PtSnO [P3m1] by r2SCAN+rVV10 (remark: without LO-TO splitting) → highest zone-center phonon 394 cm-1
MgSn₂GeO₄ [I4mm] by r2SCAN+rVV10 (remark: doubtful: the cell and its end members may not have kept one structure) → energy of mixing from MgSn3O4 and MgGe3O4 in the I4mm structure 8.597 meV/atom
MgCd₄Se₅ [I-4m2] by BEEF-vdW → electron effective mass 0.09 m_e
GaPSiS [P3m1] by LDA → hole mass (harmonic mean over directions) 0.395 m_e
Ti₃AuN [P6₃/mmc] by PBEsol (remark: without LO-TO splitting) → highest zone-center phonon 800 cm-1
NaAlTe2 [I-42d] by revM06 (remark: doubtful: it relaxed to a cell whose proportions differ from the given one's by over 8%) → calculated band gap 4.4 eV
hydrogen (H) [Pa-3], at 4 gigapascals by PET-OMAD-S+D3(BJ) (machine-learned potential) (remark: without LO-TO splitting) → highest zone-center phonon 4081 cm-1 [lab value: H2 (P63/mmc) at ambient pressure: highest zone-centre phonon 4150 cm⁻¹ (coherent Raman spectroscopy of the Q1(0) vibron)]
stannite Cu₂HgGeS₄ [I-42m], -2.25% uniaxial deformation along [110] by PBEsol → energy relative to the unstrained cell 2.685 meV/atom, uniaxial stress, positive in tension -1.951 GPa